Calculated properties

[r2SCAN] LiZnSb [No. 129], +1.5% isotropic strain within the (100) plane: computed bandgap energy = 0.0 eV
[PBE] B3AlP4 [P-4m2]: computed bandgap energy = 0.4 eV
[LDA (VWN)] ordered W₀.₅Mo₀.₅O₂ [No. 187], -1% isotropic strain within the (0001) plane: computed bandgap energy = 0.7 eV
[r2SCAN] FeSbO₄ [No. 22], +0.8% isotropic strain within the (100) plane: computed bandgap energy = 2.4 eV
[HSE06@PBE] NaInO₂ [No. 166], at 20 gigapascals: computed bandgap energy = 4.1 eV [measured: NaInO2 (R-3m) at ambient pressure: band gap = 3.9 eV (powder)]
[HSE06@PBE] MgSnZn₂O₄ [No. 111], uniaxial [001] strain of -1.6% (remark: doubtful: the step to a band edge, which was taken from another method's bands, may not hold here): computed bandgap energy = 1.5 eV
[PBEsol] Mg₃ScGaO₆ [No. 160]: computed bandgap energy = 2.7 eV
[PBE0] ordered In₀.₅Ga₀.₅N [No. 156]: computed bandgap energy = 1.8 eV [measured: In0.5Ga0.5N (alloy, wurtzite, P63mc): band gap = 1.75 eV (film, 295 K, optical absorption)]